Simulation summary

[MACE-MPA-0 (machine-learned potential)] skutterudite CeRu₄P₁₂, P = 6 GPa (remark: without LO-TO splitting): highest zone-center phonon = 433 cm-1
[PBE+D3(BJ)] W₃MoS₂Se₆ (P3m1): formation energy = -0.68 eV/atom
[PET-MAD-S 1.6 (machine-learned potential)] WSe3 (Pm-3m): shear modulus (Hill average) = 22.41 GPa, Young's modulus (Hill average) = 61.45 GPa, elastic constant C11 = 176.1 GPa, elastic constant C12 = 31.06 GPa, elastic constant C44 = 7.31 GPa
[vdW-DF] BiTi₂SbO₆ (Cm): magnetic moment = 0.14 μB/atom
[GGA-PBE] simple cubic Sn, P = 1 GPa: lattice constant a = 3.068 Å, density = 6.826 g/cm³, mean distance to the nearest neighbour = 3.068 Å, mean distance from the Sn site to its 6 nearest neighbours = 3.068 Å [experiment: Sn (white tin (β, body-centred tetragonal), I41/amd) at ambient pressure: density = 7.3 g/cm³]
[r2SCAN meta-GGA] MnFe₃Ni₁₂ (P4/mmm): magnetic moment = 1.34 μB/atom
[r2SCAN meta-GGA] Ge₂ZrSnO₆ (P4/mmm): electron effective mass = 0.31 m_e
[DFT-LDA] Ni, non-spin-polarized (remark: doubtful: the average over energy may be far from the value at the Fermi level itself, and can even change the other way): density of states within about 0.4 eV of the Fermi level = 2.063 states/eV per atom
[GGA-PBE] CsCl-type LaZn (Pm-3m): density of states within about 0.2 eV of the Fermi level = 1.068 states/eV per atom, mean Fermi velocity = 3.963 10⁵ m/s
[GGA-PBE] ZnSiO₃ (Imm2): hole mass (harmonic mean over directions) = 0.978 m_e
[GGA-PBEsol] BaSr₂Sn₃O₉ (P4/mmm), -3% (001) biaxial strain: volume = 13.1 Å³/atom
[GGA-PBEsol] Zr₂FeNi₃ (R-3m): magnetic moment = 0.17 μB/atom
[DFT-LDA] MnFePtNi (Pmmm), -1.2% (001) biaxial strain: volume = 11.6 Å³/atom
[GGA-PBE] chalcopyrite CuGaSe₂, +0.5% (001) biaxial strain: volume = 22.7 Å³/atom [experiment: unstrained CuGaSe2 (I-42d): volume = 21.76 Å³/atom (293 K, diffraction)]
[PBE+D3(BJ)] InGaS₂ (P-3m1): volume = 23.8 Å³/atom
[PET-MAD-S 1.6 (machine-learned potential)] Al₂AsSb (P3m1) (remark: without LO-TO splitting): highest zone-center phonon = 351 cm-1
[GGA-PBE] MgCdSn2O6 (R3), +1.5% biaxial strain in the (11-20) plane: theoretical smallest direct gap = 1.592 eV
[PET-OMat-S (machine-learned potential)] LaCrGe₃ (P6₃/mmc), -3% (10-10) biaxial strain: volume = 18.5 Å³/atom [experiment: unstrained LaCrGe3 (P63/mmc): volume = 19.20 Å³/atom (295 K, diffraction)]
[PET-MAD-S 1.6 (machine-learned potential)] AgInAsCl (P3m1), +2% (0001) biaxial strain (remark: without LO-TO splitting): highest zone-center phonon = 229 cm-1
[PBE+U] LiPdCoF₆ (P4₂nm): magnetic moment = 0.22 μB/atom
[PET-MAD-S 1.6 (machine-learned potential)] Sb₂S₂Te (I4/mmm): formation energy = -0.03 eV/atom
[SCAN] Ge₅Si₃ (Amm2), P = 5 GPa: theoretical smallest direct gap = 0.713 eV
[DFT-LDA] VSnS₄, 2D sheet, isotropic in-plane strain of -0.75% (remark: doubtful): energy relative to the unstrained cell = 1.241 meV/atom, mean in-plane stress, positive in tension = -0.710 N/m
[GGA-PBEsol] InAgBr₂ (R3m), P = 3 GPa: lattice constant a = 3.753 Å, lattice constant c = 27.39 Å, density = 5.701 g/cm³, mean distance to the nearest neighbour = 2.658 Å, shortest distance from Ag to its first shell of neighbours = 2.516 Å, longest distance from Ag to its first shell of neighbours = 2.641 Å